First-principles data

CHGNet 0.3.0 (machine-learned potential) run on BaSrTi2O6 (space group Fm-3m), -1% biaxial strain in the (111) plane finished: atomic volume = 13 A^3/atom
GFN1-xTB (tight binding) run on HfTi3O8 (space group C2/m, no. 12), +0.75% uniaxial strain along [001] finished: atomic volume = 10 A^3/atom
GGA-PBE run on hafnium mononitride (space group P6_3/mmc, no. 194), -1.6% uniaxial strain along [0001] finished: atomic volume = 12 A^3/atom [expt.: unstrained HfN (Fm-3m): volume 11.53 Å³/atom (diffraction)]
MACE-MPA-0 (machine-learned potential) run on ZrNbGe2Si2 (space group C2, no. 5) finished: atomic volume = 16 A^3/atom
GGA-PBEsol run on Nb4VC5 (space group R-3m, no. 166), at 4 GPa finished: atomic volume = 10 A^3/atom
PBE+D3(BJ) run on MoReS3Se (space group P3m1), -1.5% uniaxial strain along [1-100] finished: atomic volume = 17 A^3/atom
GGA-PBE run on Ga2CO (space group P-6m2) finished: atomic volume = 12 A^3/atom
GGA-PBE run on InAlO3 (space group R3c, no. 161), -1% biaxial strain in the (0001) plane finished: atomic volume = 10 A^3/atom
GGA-PBEsol run on InGa4Al3Sb8 (space group R3m, no. 160), at 1 GPa finished: atomic volume = 29 A^3/atom
DFT-LDA run on 2H-SnS2 (space group P-3m1), -0.5% biaxial strain in the (0001) plane finished: atomic volume = 22 A^3/atom
DFT-LDA run on lead monoxide (space group Pmn2_1, no. 31) finished: atomic volume = 18 A^3/atom [expt.: PbO (P4/nmm): volume 19.64 Å³/atom (2 K, diffraction)]
PET-MAD-S 1.6 (machine-learned potential) run on Ba4AlSn3 (space group Pmm2, no. 25), +2.4% biaxial strain in the (001) plane finished: atomic volume = 40 A^3/atom